| compound | symmetry | functional | volume [Å^3/atom] | lab value |
|---|---|---|---|---|
| thallium fluoride | #148 | r2SCAN+rVV10 | 25.8 | TlF (Pma2): volume 20.52 Å³/atom (diffraction) |